MS-PBEl run on Rb7Au5O2 in Immm, #71, point defect F_O, 1-in-4 replacement (remark: doubtful: the cells may differ in a second way, such as a distortion that only some of them made, so their differences needn't come from the stated change) finished: calculated max. energy gap near E_F = 1.046 eV, calculated E_LUMO − E_HOMO = 0.000 eV
HSE06+D3(BJ) run on In2S3 in P1, #1 finished: calculated max. energy gap near E_F = 1.844 eV, calculated E_LUMO − E_HOMO = 1.844 eV; vs experiment: In2S3 (beta, tetragonal, I41/amd): band gap 2.0 eV (single crystal, optical absorption)